Calculated properties

GGA-PBEsol predicts that La2Sc2PbSi (I4mm) has a calculated bandgap energy of 0.0 eV.
HSE predicts that hexagonal WO3 (P6/mmm) has a calculated bandgap energy of 1.7 eV. As measured, WO3 (hexagonal, P6/mmm) has a band gap of 2.74 eV (nanostructure, UV-vis diffuse reflectance).
SCAN gives ZrI4 (P2/c) a calculated bandgap energy of 2.0 eV.
r²SCAN+D3(BJ) predicts that ScIn2Bi2As (P-6m2) has a calculated bandgap energy of 0.0 eV.
DFT-LDA predicts that Rb4Au7Sn2 (R-3m) (ε_[0001] = +1.5%, uniaxial) has a calculated bandgap energy of 0.0 eV.
GGA-PBE gives Na4Fe3ZnAs4 (Pmm2) (uniaxial strain ∥ [100]: +1%, transverse dimensions constant) a calculated bandgap energy of 0.0 eV.
PBE0@PBE gives CdCO3 (R-3c) (keeping the MgCO3 lattice) a calculated bandgap energy of 6.4 eV.
r²SCAN gives RuPt3GeSi3 (Pm) a calculated bandgap energy of 0.0 eV.
GGA-PBEsol predicts that PtSi (Fm-3m) (at 12 GPa) has a calculated bandgap energy of 0.0 eV. Experimentally, PtSi (phase not stated) at ambient pressure has a band gap of 0 eV (metallic, no gap).
HSE gives ordered In0.5Ga0.5Te (I222) (remark: doubtful: the step to a band edge, which was taken from another method's bands, may not hold here) a calculated bandgap energy of 0.5 eV.
GW (G₀W₀@PBE) predicts that ordered Cd0.5Zn0.5S0.5Se0.5 (P3m1) has a calculated bandgap energy of 1.7 eV. When Cd0.5Zn0.5S0.5Se0.5 (wurtzite, P63mc) is measured, the band gap is 2.43 eV (film, 300 K, optical transmission).
HSE06@PBE gives TaNbO5 (Pmc21) (-1.5% uniaxial strain along [100]) a calculated bandgap energy of 3.8 eV.